Formula & Symmetry & System & Method & Remark & Result & observed \\
\hline
ordered Cd$_{0.25}$Zn$_{0.75}$O & P-4m2 & at the lattice parameters of MgZn$_{3}$O$_{4}$ & PBE0 & - & calculated bandgap 2.59 eV & Cd0.25Zn0.75O (alloy, P63mc): band gap = 2.46 eV (film, near-band-edge luminescence) \\
CaMg$_{3}$Ta$_{2}$N$_{6}$ & P1 & at the lattice parameters of CaMg$_{3}$As$_{2}$N$_{6}$ & HISS+SOC & - & calculated minimum direct band gap 4.804 eV & - \\
Rb$_{2}$MgC$_{2}$O$_{6}$ & R-3m & - & PBEsol & - & CBM effective mass 1.22 m0 & - \\
As$_{5}$AlN$_{3}$P$_{3}$ & P3m1 & - & PBEsol & - & heat of formation 0.37 eV/atom & - \\
Pd$_{2}$AgSn$_{2}$ & P-3m1 & - & HISS+SOC & - & V/N 19.6 Å³/atom & - \\
scandium(III) selenide & C2/c & - & PBEsol & - & VRH shear modulus G 36.43 GPa; E$_{Hill}$ 89.48 GPa; ν$_{H}$ 0.228; longitudinal sound velocity v$_{l}$ (polycrystalline) 4.709 km/s; v$_{t}$ (polycrystal) 2.794 km/s & - \\
tin disulfide & Fd-3m & under uniaxial strain of -3.6% in the [001] direction, other dimensions fixed & r²SCAN & without LO-TO splitting & ω$_{max}$(Γ) 330 cm-1 & unstrained SnS2 (P-3m1): highest zone-centre phonon = 339 cm⁻¹ (single crystal, room-temperature far-infrared reflectivity) \\
silver aluminum selenide & P-4m2 & biaxially strained by +0.75% in the (001) plane & PBEsol+D3(BJ) & - & strain-induced change in total energy 0.446 meV atom⁻¹; average in-plane normal stress (+ tensile, − compressive) 0.422 GPa & - \\